{"formula": "wurtzite ZnS", "sg": "P6_3mc, #186", "observed": "a = 3.82, c = 6.238 Å (wurtzite)", "xc": "r²SCAN", "cell parameter a [angstrom]": 3.806, "unit cell dimension c [angstrom]": 6.244}
{"formula": "LaYAl2", "sg": "Fm-3m, #225", "xc": "LDA", "density of states within about 0.4 eV of the Fermi energy [states/eV per atom]": 0.478}
{"formula": "MgLa4Co", "sg": "F-43m, #216", "case": "Ir_Co center, sublattice concentration 1/4", "xc": "OFR2", "density of states within about 0.4 eV of the Fermi energy [states/eV per atom]": 1.127}
{"formula": "NiAl2O4", "sg": "I4_1/amd, #141", "case": "Na_Ni center, sublattice concentration 1/4", "xc": "HSE06", "density of states within about 0.4 eV of the Fermi energy [states/eV per atom]": 0.009, "cell spin magnetic moment [μ_B]": 7, "maximum spin magnetic moment on a single atom [μ_B]": 2.089}
{"formula": "ZrSnO4", "sg": "I-4m2", "case": "(100) surface, 9.9 Å film", "xc": "HISS+SOC", "theoretical energy gap [eV]": 4.8}
{"formula": "Zn2GaPN4", "sg": "Pmn2_1, #31", "xc": "HSE06", "mass per unit volume [g/cc]": 5.607, "mean nearest-neighbour distance [angstrom]": 1.776, "cell parameter a [angstrom]": 6.080, "b lattice parameter [angstrom]": 5.495, "unit cell dimension c [angstrom]": 5.097, "mean interatomic distance between zinc and its 4 nearest neighbouring atoms [angstrom]": 2.026}
{"formula": "Sc5Ag4Al (110)", "sg": "P4/mmm, #123", "case": "4.8 Å thick film", "xc": "LDA", "remark": "doubtful: it includes the strain energy of another functional's geometry", "E_surf [J m-2]": 1.4}
{"formula": "orthorhombic MgSnN2 (100)", "case": "11.8 Å thick film", "observed": "bulk MgSnN2 (alloy, Fm-3m): band gap 2.3 eV", "xc": "HISS", "theoretical minimum vertical band gap [eV]": 1.857}
{"formula": "Y2GeMoO8", "sg": "I-4, #82", "xc": "r²SCAN50", "theoretical largest eigenvalue gap in the neighborhood of the Fermi level [eV]": 7.590, "theoretical occupied-unoccupied gap [eV]": 7.590}
{"formula": "MgSc2In", "sg": "Fm-3m, #225", "case": "Ca_Mg center, sublattice concentration 1/8", "xc": "PET-OMat-S (machine-learned potential)", "substitution energy [eV]": 1.0}
{"formula": "Mg5Zn (11-20)", "sg": "P-6m2, #187", "case": "9.4 Å thick film", "xc": "PBEsol", "work function [eV]": 3.5}
{"formula": "Al2PAs", "sg": "R-3m, #166", "case": "As_Al⁰ center (next to 6 As), supercell size: 32 atoms", "xc": "LDA", "density of states within about 0.4 eV of the Fermi energy [states/eV per atom]": 0.312}
{"formula": "CaRhSi (100)", "sg": "P4/nmm, #129", "case": "6.1 Å thick film", "xc": "HSE06", "work function [eV]": 3.6}
{"formula": "K3TaSeTe3", "sg": "R3m", "case": "Bi substituting for Te, 1 in 12", "xc": "HSE06", "cell parameter a [angstrom]": 12.61, "unit cell dimension c [angstrom]": 7.113, "mean shortest interatomic distance from the doping site [angstrom]": 2.772, "volumetric strain based on volume per atom [%]": 0.386}
{"formula": "anatase-type ZrO2", "sg": "I41/amd", "case": "(110) surface, 5.7 Å film", "observed": "ZrO2 (phase not stated): electron affinity 2.07 eV", "xc": "PBEsol", "electron affinity [eV]": 2.8}
{"formula": "hexagonal perovskite Ba5Nb4O15", "case": "Ga_Nb center (3-fold site), sublattice concentration 1/4", "xc": "PBEsol", "substitution energy [eV]": 7.8}